DFT-LDA gives the (001) surface plane of MgCaSi (space group Pnma) (12.4-Å-thick slab) an electron affinity χ of 2.71 eV.
HSE06@PBE gives a two-dimensional crystal of InSe (space group R3m) (3L) an electron affinity χ of 4.44 eV. Experiment gives InSe (layered, R3m) an electron affinity of 4.45 eV (few layers).